According to DFT-LDA, ScInGa2N4 (C2/m) has a theoretical electronic band gap of 1.46 eV.

At the optB88-vdW level, the CuMn2As2O8 (001) surface (P-1, triclinic) (t_film = 18.5 Å) (remark: doubtful: it includes the strain energy of another functional's geometry) shows a surface energy of 0.62 J/m^2.

According to HSEsol, the point defect Bi(Re) in a sheet of ReOF2 (1 in every 8 substituted) has a theoretical electronic gap between occupied and empty levels of 0.799 eV.

According to DFT (r2SCAN), the (100) surface of Ba2Sr3Pd (Immm) (6.6 Å film) has a work function of 2.46 eV.

At the mBEEF level, the Pd2NpGe2 (100) surface (I4/mmm, tetragonal) (t_film = 8.2 Å) (remark: doubtful) shows a density of electronic states g(E) within roughly 0.2 eV on either side of the Fermi level of 1.221 states/eV per atom.

According to PET-MAD-S 1.6 (machine-learned potential), Ti2PBi (P6_3/mmc, hexagonal) has an average volume per atom of 18.7 Å^3/atom.

At the DFT (r2SCAN) level, CdCsAs (P4/nmm, tetragonal) shows a GH of 13.91 GPa, a Young's modulus (Voigt–Reuss–Hill average) of 34.35 GPa, a single-crystal elastic constant C11 of 53.86 GPa, a single-crystal elastic constant C12 of 11.08 GPa, a single-crystal elastic constant C13 of 12.39 GPa and a single-crystal elastic constant C33 of 25.76 GPa.

At the r2SCAN+SOC level, a neutral Nb vacancy (site 2 of 2) in Nb4AuZnC2 (P-6m2) (32-atom cell) shows a density of electronic states g(E) within roughly 0.4 eV on either side of the Fermi level of 0.499 states/eV per atom.

According to DFT (r2SCAN), the W3Ta5 (110) surface (P4/mmm, tetragonal) (t_film = 6.8 Å) has an average nearest-neighbour interatomic distance of 2.731 angstrom, a film thickness measured between the outermost atomic centers of 4.521 angstrom and a min. internuclear distance of 2.719 angstrom.

According to hybrid DFT (HSE06), a (100) slab of MoW2Ta3 (about 8 Å thick, orientation given in the ordered crystal's axes, with cobalt in place of the outermost tungsten) has a work function of 4.01 eV.

According to hybrid DFT (HSE06), the L12 Rh3Ta (111) surface (t_film = 17.8 Å) (remark: doubtful: it includes the strain energy of another functional's geometry) has a surface energy of 2.73 J/m^2.

According to DFT (r2SCAN), the Zr3HfCN3 (110) surface (P4mm, tetragonal) (t_film = 11.4 Å) has a surface energy of 1.63 J/m^2.

According to DFT-LDA, KRbSn2SO2 (C2/m) (remark: doubtful: it includes the strain energy of another functional's geometry) has a formation enthalpy of -1.34 eV per atom.

At the B1WC level, VKCl6 (F-43m, cubic) shows a theoretical largest energy gap near the Fermi level of 1.827 eV and a theoretical electronic gap between occupied and empty levels of 1.827 eV.

According to DFT (PBEsol), YAgSe2 (P-3m1) has a single-crystal elastic constant C13 of 46.10 GPa, a single-crystal elastic constant C33 of 118.1 GPa, a single-crystal elastic constant C44 of 14.54 GPa, a Poisson's ratio (Hill) of 0.353, a longitudinal sound velocity vl (polycrystalline) of 3.894 km/s and a polycrystalline transverse sound velocity of 1.856 km/s.

At the r2SCAN+rVV10 level, the (001) surface of Sr2SnS3 (C2/c) (11.9 Å film) shows a surface energy of 0.58 J/m^2.

At the DFT (PBEsol) level, CoRuScP2 (I-4m2, tetragonal) shows a density of electronic states g(E) within roughly 0.2 eV on either side of the Fermi level of 0.440 states/eV per atom, a GH of 99.59 GPa, a Young's modulus (Voigt–Reuss–Hill average) of 256.1 GPa, a single-crystal elastic constant C11 of 328.8 GPa, a single-crystal elastic constant C12 of 133.2 GPa and a single-crystal elastic constant C13 of 129.7 GPa.

According to vdW-DF2, Ni substituting for Cu in 3R β-CuCNS (R3m) (1 in 8) (remark: doubtful: it includes the strain energy of another functional's geometry) has a substitution energy E_sub of 0.54 eV.

At the DFT (PBEsol) level, Ti substituting for Nb (site 2 of 2) in NbRh (Pmma) (1 in 12) shows a density of electronic states g(E) within roughly 0.4 eV on either side of the Fermi level of 0.895 states/eV per atom.

According to BEEF-vdW, the (110) surface of RhCoNiAl3 (P4mm) (6.2 Å film) has a work function of 4.98 eV.

At the DFT (r2SCAN) level, the point defect V(Au)[0] (4-fold site) in Ga4CuAu3Sr2 (C222, orthorhombic) (30-atom cell, μi = μi(pure element)) shows an E_form of 1.18 eV.

According to MS-PBEl, the PdRhO2 (10-10) surface (R-3m, rhombohedral) (t_film = 4.4 Å) has a theoretical electronic band gap of 0.00 eV. As measured, bulk PdRhO2 (R-3m) has a band gap of 0 eV (metallic, no gap).

According to DFT (PBEsol), the L12 Ni3Ge (111) surface (Pm-3m, cubic) (t_film = 4.1 Å) has a surface energy of 1.88 J/m^2.

At the hybrid DFT (HSE06) level, rock-salt YS (Fm-3m) shows a density of electronic states g(E) within roughly 0.2 eV on either side of the Fermi level of 0.406 states/eV per atom and a Fermi-surface average of vF of 9.687 10⁵ m/s.